crystal	space group	system	method	remark	result	experiment
As1 P1 Sn1 Zn1	I212121, No. 24	-	r2SCAN	-	ΔEf -0.26 eV atom⁻¹	-
PdNiP	P-62m	-	LAK	-	near-Fermi-level density of states (DOS, window half-width ≈ 0.2 eV) 0.587 states/eV per atom	-
Ba1 Hf3 O9 Sr2	P4/mmm, No. 123	-	LDA	-	effective mass of electrons 0.46 m_0	-
ordered Al0.75In0.25N	Amm2, No. 38	ordered, space group Imm2	SCAN	doubtful: it includes the strain energy of another functional's geometry	ΔEf -1.20 eV atom⁻¹	-
Ba1 Bi1 K1 O6 Ti1	F-43m, No. 216	external pressure of 12 GPa	PBEsol+D3(BJ)-ATM	-	mean atomic volume 12.3 A^3/atom	-
C2 In1 Nb1	P63mc, No. 186	under biaxial strain of +2.4% in the (11-20) plane	PET-OMat-S (machine-learned potential)	-	mean atomic volume 16.2 A^3/atom	-
MnP-type FeP	Pnma, No. 62	under biaxial strain of +3% in the (010) plane	WC	doubtful	near-Fermi-level density of states (DOS, window half-width ≈ 0.2 eV) 0.195 states/eV per atom	-
In2 Se4 Zn1	Aem2, No. 39	under biaxial strain of -2.4% in the (001) plane	PBEsol	-	maximum distance from Se to its first-shell neighbors 2.647 Å; out-of-plane strain ε⊥ for the (001) orientation 2.445 %	-
Na1 O9 Sb3	P6/mmm, No. 191	ε_biax = +2% in the (0001) plane, all other strains zero	PBE	-	average in-plane stress (tensile positive) 6.144 GPa	-
Ga1 In2 Sb3	P3m1, No. 156	-	PET-OMat-S (machine-learned potential)	-	c44 16.48 GPa	-
Ge3 Ni4 Pt3 Si1	P3m1, No. 156	ε_biax = +1.6% in the (0001) plane, all other strains zero	r2SCAN	-	average nearest-neighbor distance 2.430 Å; shortest Ni nearest-neighbour distance 2.318 Å; maximum distance from Ni to its first-shell neighbors 2.874 Å	-
Ge2 Si2 Ti3 Zr1	Pm, No. 6	under biaxial strain of +0.8% in the (010) plane	r2SCAN	-	near-Fermi-level density of states (DOS, window half-width ≈ 0.2 eV) 0.404 states/eV per atom; elastic strain energy 1.653 meV atom⁻¹; average in-plane stress (tensile positive) 2.098 GPa	-
ordered Si0.5Sn0.5	P63mc, No. 186	-	PBE	doubtful: it includes the strain energy of another functional's geometry	total energy with respect to the Pmm2 structure -3.35 meV atom⁻¹	-
Al1 Au1 Cu2	F-43m, No. 216	-	PBEsol	-	lowest optical phonon frequency at Γ (imaginary shown as negative) 121.3 cm^-1	-
α-SnO	-	under biaxial strain of +0.5% in the (001) plane	PBE+D3(BJ)	-	a-axis length 3.857 Å; lattice parameter c 4.730 Å; density ρ 6.358 g/cm³; average nearest-neighbor distance 2.248 Å; shortest O nearest-neighbour distance 2.248 Å; maximum distance from O to its first-shell neighbors 2.248 Å	unstrained SnO (tetragonal, P4/nmm): a = 3.77 Å; unstrained SnO (tetragonal, PbO (red) type, P4/nmm): density 6.4 g/cm³ (X-ray)
B7 N4 P3	R3m, No. 160	under biaxial strain of -1.5% in the (0001) plane	GFN1-xTB (tight binding)	-	calculated bandgap 1.02 eV	-
Bi1 O6 Pb2 Ta1	P4/mmm, No. 123	-	LDA	-	near-Fermi-level density of states (DOS, window half-width ≈ 0.2 eV) 0.188 states/eV per atom	-
Ga1 O6 Sc3	R3, No. 146	under biaxial strain of +3% in the (11-20) plane	PBEsol	-	effective mass of electrons 1.64 m_0	-
Hf1 Li8 O6	R-3, No. 148	under biaxial strain of +2.4% in the (11-20) plane	PBE0@PBE	-	calculated min. direct gap 7.832 eV	-
Fe3 Mn1 Ni4	P2/m, No. 10	under biaxial strain of +1.5% in the (001) plane	LDA (VWN)	-	calculated bandgap 0.00 eV	-
Li2CuAs	Fm-3m	-	PET-MAD-S 1.6 (machine-learned potential)	doubtful: the cell is unstable against strain in DFT	c11 32.77 GPa; c12 62.41 GPa; c44 65.12 GPa	-
K1 La1 O6 Ti2	Pmm2, No. 25	-	HSE06	-	calculated min. direct gap 3.698 eV	-
Bi1 Mg2	I4/mmm, No. 139	-	r2SCAN	-	mean atomic volume 25.5 A^3/atom	-
wurtzite GaN	P63mc, No. 186	under uniaxial strain of +2% in the [1-100] direction	PET-MAD-S 1.6 (machine-learned potential)	-	mean atomic volume 11.5 A^3/atom	unstrained GaN (P63mc): volume 11.52 Å³/atom (diffraction)
PbPtHfO4	I4mm	-	rVV10	-	density ρ 10.38 g/cm³; average nearest-neighbor distance 2.042 Å; a-axis length 3.774 Å; lattice parameter c 14.48 Å; average Pt-site bond length (4 nearest neighbors) 1.997 Å	-
hexagonal Ni2In	P63/mmc, No. 194	external pressure of 8 GPa	PBEsol	-	near-Fermi-level density of states (DOS, window half-width ≈ 0.2 eV) 0.639 states/eV per atom	-
Br1 Sb1 Ta1	P3m1, No. 156	-	PBE+D3(BJ)	-	density ρ 9.267 g/cm³; average nearest-neighbor distance 2.754 Å; a-axis length 3.219 Å; lattice parameter c 7.640 Å; average Br-site bond length (3 nearest neighbors) 2.655 Å	-
ordered Sn1.5Ge0.5C	P3m1, No. 156	-	PET-OMAD-S (machine-learned potential)	-	ΔEf 0.66 eV atom⁻¹	-
MgHgF3	Pm-3m	-	PBE	-	calculated bandgap 0.00 eV	-
Cu2 Ga1 In1 O4	P-3m1, No. 164	+1.5% strain along [0001], no Poisson relaxation	MACE-MPA-0+D3(BJ) (machine-learned potential)	-	lowest optical phonon frequency at Γ (imaginary shown as negative) 46.44 cm^-1	-
SnSiO4	Cmmm	+6.75% shear strain between [100] and [010]	GW (G0W0@LDA)	-	calculated bandgap 4.32 eV	-
N8 Si5 Zr1	I-4, No. 82	-	PBE	doubtful	harmonic average of the effective mass of holes over crystal directions 1.593 m_0	-